the La4Cu2O(100) surface [No. 139] (9.8 Å film) was studied in BLYP, where its electronic DOS in a window of about ±0.2 eV centered on the Fermi energy equals 1.045 states/eV per atom. the IrIn5(100) surface [No. 140] (10.6 Å film) was studied in GGA-PBEsol, where its electronic DOS in a window of about ±0.2 eV centered on the Fermi energy equals 0.488 states/eV per atom. Within PET-OMat-S (machine-learned potential), a neutral aluminum vacancy in Al2AsBi [No. 122] (32-atom cell, from the pure elements) is found to have an E_f of 2.10 eV. Within r2SCAN+SOC, substitutional lanthanum on the barium site (5-fold site) in Ba5Al5Si [No. 187] (1 in 15) is found to have an electronic DOS in a window of about ±0.4 eV centered on the Fermi energy of 0.377 states/eV per atom. Within r2SCAN+rVV10, substitutional chromium on the bismuth site in trirutile-type MgBi2O6 (1 in 8) is found to have a total spin magnetic moment of the cell of 1 μ_B and a largest local magnetic moment (spin contribution) of 0.903 μ_B. Within PET-OMat-S (machine-learned potential), a 2D sheet of Nb2Te [No. 129] (1 layer) (remark: doubtful: it includes the strain energy of another functional's geometry) is found to have a formation energy of -0.28 eV/atom. Within rev-vdW-DF2, the HfPtPd2(100) surface [No. 139] (7.9 Å film) is found to have an electronic DOS in a window of about ±0.2 eV centered on the Fermi energy of 0.325 states/eV per atom. In the lab, RbPO3 (P21/c) shows a = 6.479 Å (printed as c of the P21/n cell, on the paper's own axes). Within HSE, rubidium metaphosphate [No. 14] is found to have a lattice parameter a of 6.580 Å, a lattice parameter b of 4.275 Å, a c of 13.32 Å, a mass density of 3.187 g/cm3, an average nearest-neighbor distance ⟨d_NN⟩ of 1.800 Å and a β (conventional cell) of 113.8 degrees. Within optB88-vdW, a 2D sheet of SnPt3S4Se4 [No. 8] (2 layers) (remark: doubtful) is found to have an electron affinity (EA) of 5.18 eV. Within SG4, the (100) surface of Sc5Co2In4 [Pbam] (11.2 Å film) (remark: doubtful: it includes the strain energy of another functional's geometry) is found to have a surface energy σ of 1.41 J/m². the plutonium diantimonide(110) surface [No. 64] (6.5 Å film) was studied in GGA-PBEsol, where its average nearest-neighbor distance ⟨d_NN⟩ equals 3.006 Å, its film thickness t from the outermost nuclear positions equals 4.288 Å and its shortest interatomic distance equals 2.855 Å. YIrGa [Pnma] was studied in HLE17, where its electronic DOS in a window of about ±0.4 eV centered on the Fermi energy equals 0.600 states/eV per atom.